Calculated properties

1. Ba2In2O5 (space group Pmm2): r2SCAN meta-GGA average second-order on-site IFC of Ba atoms 111 N/m, average second-order on-site IFC of In atoms 264 N/m, average second-order on-site IFC of O atoms 134 N/m
2. La4Ga6O15 (space group Ima2): r2SCAN meta-GGA V/N 13.6 Å^3/atom [measured: volume = 13.54 Å³/atom (293 K, diffraction)]